VSnO2 [R-3m], (11-20) surface, 6.1 Å film by HSE06 -> computed energy band gap 0.00 eV
MoWS$_{2}$Se$_{2}$ [#12] by LDA (VWN) -> computed energy band gap 0.85 eV [lab value: MoWS2Se2 (alloy, P63/mmc): optical gap = 1.74 eV (nanostructure, UV-Vis absorbance)]
yttrium monoaluminate(001) surface [#62], 5.2 Å thick film by HSE06 -> computed energy band gap 4.89 eV
CsNa5As2 [P3m1] by PBEsol -> computed energy band gap 0.00 eV
SnMg$_{2}$SiAs$_{4}$(100) surface [#82], 6.0 Å thick film by HISS -> computed energy band gap 1.77 eV
Ag$_{3}$Co$_{5}$ [#65] by HSE06 -> computed energy band gap 0.00 eV
InCdSbSe, (11-20) film, ≈9-Å-thick layer with the outermost Sb substituted by P, indices in the ordered crystal's lattice basis by HSE06 -> computed energy band gap 1.74 eV
In$_{3}$CuPt$_{2}$La$_{3}$(10-10) surface [#189], 20.0 Å thick film by HSE06 -> computed energy band gap 0.00 eV
PtCo$_{2}$Rh, (100) film, around 7 angstroms thick, outermost cobalt swapped out for aluminum by HISS -> computed energy band gap 0.00 eV
BiSbSe$_{2}$Te [#160] by PBEsol+D3 -> computed energy band gap 0.51 eV [lab value: BiSbSe2Te (alloy, R-3m): band gap = 0.16 eV (300 K, onset of infrared transmittance)]
CdInAsS [R3m], (11-20) surface, 6.3 Å film by HISS -> computed energy band gap 2.20 eV
VSiSb [P4/nmm], (100) surface, 8.8 Å film by PBEsol+DMFT -> computed energy band gap 0.00 eV
Au$_{6}$Ba$_{2}$Ge$_{3}$ [#189] by HSE06 -> computed energy band gap 0.00 eV
AlFeKH$_{6}$ [#5] by DD-RSH-CAM -> computed energy band gap 5.12 eV
Pt$_{5}$Rh$_{2}$Ag$_{2}$ [#44] by HSE06 -> computed energy band gap 0.00 eV
In$_{2}$Sr$_{2}$O$_{5}$(100) surface [#12], 4.8 Å thick film by HSE06 -> computed energy band gap 2.31 eV